PBE0@PBE run on monoclinic sodium aurate in C2/m, monoclinic, (100) surface plane, 11.9 Å slab finished: calculated E_g (direct) = 3.833 eV
r2SCAN+rVV10 run on rhombohedral cadmium(II) iodide in R-3m, rhombohedral, sheet, 3-layer slab finished: calculated E_g (direct) = 2.879 eV [observed: CdI2 (P63mc): smallest direct gap 3.8 eV (at an unstated temperature, by optical reflectivity, on a single crystal)]
GLLB-SC run on monoclinic WMoS2Se2 in Cm, monoclinic finished: calculated E_g (direct) = 1.832 eV [observed: WMoS2Se2 (alloy, P63/mmc): optical gap 1.74 eV (nanostructure, UV-Vis absorbance)]
PBEsol+D3(BJ) run on monoclinic Cd2ZnCl6 in C2/m, monoclinic, sheet, 2-layer slab finished: calculated E_g (direct) = 3.737 eV
HSE06 run on thortveitite-type magnesium diarsenate, (110) surface plane, 10.3 Å slab (remark: doubtful: the cells may differ in a second way, such as a distortion that only some of them made, so their differences needn't come from the stated change) finished: calculated E_g (direct) = 5.008 eV
PBE run on In2CS in P3m1, (11-20) surface, 7.6 Å film finished: calculated E_g (direct) = 0.573 eV
LAK run on corundum-type indium sesquioxide, (0001) surface plane, 7.3 Å slab finished: calculated E_g (direct) = 2.242 eV [observed: bulk In2O3 (cubic, Ia-3): band gap 2.8 eV]
HSE06@PBE run on monoclinic BiInS3 in P21/m, monoclinic, (010) surface plane, 5.8 Å slab finished: calculated E_g (direct) = 1.960 eV [observed: BiInS3 (Pnma): band gap 1.3 eV (film, 500 nm, optical absorption)]
PBE run on orthorhombic zirconium titanate in Pmma, orthorhombic, (100) surface plane, 7.8 Å slab finished: calculated E_g (direct) = 2.884 eV [observed: bulk ZrTiO4 (alloy, Pbcn): band gap 3.65 eV (diffuse reflectance at room temperature)]
optB88-vdW run on 1T-PtSe2 in P-3m1, sheet, 2 layers finished: calculated E_g (direct) = 0.765 eV
HSE06@PBE run on monoclinic WMoTe4 in C2/m, monoclinic finished: calculated E_g (direct) = 1.441 eV
PBEsol run on chalcopyrite InGaP2 in I-42d, (110) surface, 4.0 Å film finished: calculated E_g (direct) = 1.961 eV [observed: bulk Ga0.5In0.5P (alloy, F-43m): band gap 1.9 eV (298 K, direct, disordered, lattice-matched to GaAs, spectroscopic ellipsometry)]
HSE06 run on rhombohedral LiSbTe2 in R-3m, rhombohedral finished: calculated E_g (direct) = 1.063 eV
HSE06@PBE run on B-Ta2O5 in C2/c finished: calculated E_g (direct) = 5.243 eV [observed: Ta2O5 (Amm2): band gap 4.0 eV (powder, diffuse reflectance)]
PBEsol run on 2H-carborundum in P63mc, hexagonal, (10-10) surface plane, H-capped slab of thickness 8.0 Å finished: calculated E_g (direct) = 3.218 eV [observed: bulk SiC (3C, F-43m): smallest direct gap 6.0 eV (298 K)]
LDA run on tetragonal KLaTiO4 in P4/nmm, tetragonal, (100) surface plane, 3.8 Å slab finished: calculated E_g (direct) = 3.576 eV [observed: bulk KLaTiO4 (P4/nmm): band gap 4.09 eV (powder)]
LDA run on SiGe in C2/c, (001) surface, 9.6 Å film, hydrogen-capped finished: calculated E_g (direct) = 0.455 eV
r2SCAN+D3(BJ) run on monoclinic Sb4S3Se3 in P2/m, monoclinic, sheet, 3-layer slab finished: calculated E_g (direct) = 0.513 eV [observed: Sb4S3Se3 (alloy, Pnma): band gap 1.33 eV (nanostructure, optical absorption)]
HSE06@PBE run on monoclinic GaAl2N2As in P21, monoclinic, (100) surface plane, 5.2 Å slab finished: calculated E_g (direct) = 2.551 eV
LDA run on monoclinic HfSnS4 in C2/m, monoclinic, sheet, 1 ML (remark: doubtful: the gap is so narrow that the bands may be crossed or inverted) finished: calculated E_g (direct) = 0.777 eV
HSE06 run on InN in F-43m, (110) surface, 10.6 Å film finished: calculated E_g (direct) = 1.144 eV [observed: bulk InN (zincblende, F-43m): band gap 0.61 eV (direct)]
HSE06+D3(BJ) run on rhombohedral In2Ga3PAs4 in R3m, rhombohedral, (11-20) surface plane, 8.2 Å slab finished: calculated E_g (direct) = 1.869 eV
LDA run on rhombohedral antimony(III) sulfide in R-3m, rhombohedral, sheet, 3-layer slab finished: calculated E_g (direct) = 0.301 eV [observed: bulk Sb2S3 (Pnma): smallest direct gap 1.72 eV (single crystal, optical absorption)]
AM05 run on diamond-cubic Ge in Fd-3m, (110) surface, 8.1 Å film, hydrogen-capped finished: calculated E_g (direct) = 1.168 eV
HSE06 run on marcasite-type OsP2 in Pnnm, (010) surface, 8.8 Å film finished: calculated E_g (direct) = 1.288 eV
HSE06@PBE run on orthorhombic GeSi5 in Imm2, orthorhombic, (010) surface plane, H-capped slab of thickness 5.8 Å finished: calculated E_g (direct) = 2.127 eV
PBE+D4 run on orthorhombic disodium sulfide in Pnma, orthorhombic, (001) surface plane, 16.6 Å slab finished: calculated E_g (direct) = 1.926 eV
PBE+D4 run on rock-salt NaCl in Fm-3m, (110) surface, 4.0 Å film finished: calculated E_g (direct) = 4.489 eV [observed: bulk NaCl (Fm-3m): band gap 9.1 eV]
PW91 run on trigonal CdHgTe2 in P3m1, trigonal, (11-20) surface plane, 4.7 Å slab finished: calculated E_g (direct) = 2.131 eV
r2SCAN+rVV10 run on InTeI in P21/c, sheet, 2 layers finished: calculated E_g (direct) = 1.733 eV
HSE06@PBE run on MoSeTe in P63mc finished: calculated E_g (direct) = 1.646 eV
HSE06@PBE run on orthorhombic SnGeN2 in Ima2, orthorhombic finished: calculated E_g (direct) = 2.005 eV